Within diffusion Monte Carlo on cohesion (with LDA's fixed nodes, against r2SCAN), Y3ONS2 (C2/m) is found to have a correction by diffusion Monte Carlo to the cohesive energy of 0.11 eV per atom.
Within DFT-r2SCAN, the rhombohedral Al5Mn (11-20) surface (#167) is found to have a work function of 4.15 eV.
the orthorhombic CuPS (0 1 1) surface (#62) was studied in DFT-r2SCAN, where its work function equals 5.29 eV.
orthorhombic AlCo2O4 (#74) was studied in DFT-r2SCAN, where its energy of formation equals -2.05 eV per atom.
Within derived from diffusion Monte Carlo on cohesion (with LDA's fixed nodes) and from the RPA on formation and cohesion (on r2SCAN's orbitals), Li2SiS3 (Cmc21) is found to have a shortfall of the RPA's cohesive energy of 0.20 eV per atom.
Within DFT-r2SCAN, tetragonal La3N6Ta2 (#139) is found to have a shear strain at the peak stress of 20 % and an ideal shear strength of the (001) planes along a of 12.06 GPa.
tetragonal AlZn2Zr2 (#139) was studied in DFT-r2SCAN, where its bulk modulus equals 107 GPa.
rhombohedral STa (#166) was studied in r2SCAN+rVV10, where its energy of formation equals -0.94 eV per atom.
Th2NiC (Cmcm) was studied in r2SCAN, harmonic, where its lowest optical phonon at Γ (negative if imaginary) by r2SCAN equals 51 cm⁻¹, its highest phonon at Γ without the LO shift by r2SCAN equals 385 cm⁻¹, its lowest phonon among the waves that double the cell (negative if imaginary) by r2SCAN equals 21 cm⁻¹, its most imaginary phonon (negative, or 0 if there is none) by r2SCAN equals 0 cm⁻¹, its top of the phonon spectrum by r2SCAN equals 406 cm⁻¹ and its mean phonon frequency by r2SCAN equals 158 cm⁻¹.
Within r2SCAN+rVV10, orthorhombic AsF9OS (#62) is found to have a volume of 13.2 Å³ per atom. Measurements on it find a volume of 14.15 Å³/atom (diffraction).
Within r2SCAN+rVV10, Ga2SnGeSe6 (Fdd2) is found to have a density of 4.92 g/cm³, an energy above competing phases of 45 meV/atom and a cohesive energy of 3.47 eV/atom.
Within DFT-PBEsol, tetragonal H5Mg2Ni2 (#123) is found to have a volume of 7.8 Å³ per atom.
BaAlSiH (P3m1) was studied in DFT-r2SCAN, where its net moment equals 0.00 μB per atom.
Within DFT-r2SCAN, orthorhombic AlBCaO4 (#37) is found to have a shear modulus of 30 GPa and a Young's modulus of 81 GPa.
orthorhombic CHfZr (#74) was studied in DFT-PBEsol, where its volume equals 16.5 Å³ per atom.
monoclinic S2Ti5 (#15) was studied in DFT-r2SCAN, where its bulk modulus equals 144 GPa.
orthorhombic Ag2O2Pd (#71) was studied in an estimate of the branch point (r2SCAN+rVV10) (remark: by a rule for s and p bands), where its height of the branch point above the valence-band top equals 0.33 eV.
rock-salt MgS (Fm-3m) was studied in DFT-HSE06, where its computed band gap equals 3.82 eV.
B2 BeCo was studied in DFT-r2SCAN, where its shear modulus equals 120 GPa and its Young's modulus equals 302 GPa.
the orthorhombic Cu2InSSe2 (1 0 0) surface (#36) was studied in DFT-r2SCAN, where its surface energy equals 0.34 J/m².
rutile-type O2Rh was studied in DFT-r2SCAN, where its volume equals 10.4 Å³ per atom.
the tetragonal Ag9Al2K (1 1 0) surface (#141) (alternative slab cut) was studied in DFT-r2SCAN, where its surface energy equals 0.78 J/m².
TlGe3SbTe5 (Cm) was studied in r2SCAN+rVV10, where its volume equals 29.7 Å³ per atom.
orthorhombic LiMnNiO4 (#74) was studied in r2SCAN+U, where its density equals 4.57 g/cm³ and its energy above competing phases equals 10 meV/atom.
Within r2SCAN+U+rVV10, rock-salt NiO is found to have a net moment of 0.00 μB per atom.
In2GeSe (I-42d) was studied in HSE06 with spin-orbit coupling, where its computed band gap equals 0.32 eV.
Within DFT-r2SCAN, rhombohedral MnO3Sn (#161) is found to have a largest atomic moment of 4.11 μB, a magnetisation of 0.00 T and a lead of parallel spins over the best other order of -32 meV per magnetic atom.
Within r2SCAN+D4, trigonal Cl6VZr (#162) is found to have a net moment of 0.00 μB per atom.
tetragonal La5SSb4 (#87) was studied in DFT-r2SCAN, where its density equals 6.03 g/cm³, its energy above competing phases equals 20 meV/atom, its cohesive energy equals 4.97 eV/atom and its states at Fermi level equals 0.26 per eV per atom.
Within DFT-r2SCAN, monoclinic O17Ra8Sb4 (#8) is found to have a density of 8.03 g/cm³, an energy above competing phases of 41 meV/atom and a cohesive energy of 4.76 eV/atom.
Within DFT-HSE06, tetragonal Ag2GeTe4Zn (#82) is found to have a Young's modulus of 45.9 GPa, a shear modulus of 17 GPa, a bulk modulus of 43 GPa and a universal index of elastic anisotropy of 0.77.
tetragonal BiHf2 (#139) was studied in r2SCAN+D4, where its energy of formation equals -0.14 eV per atom.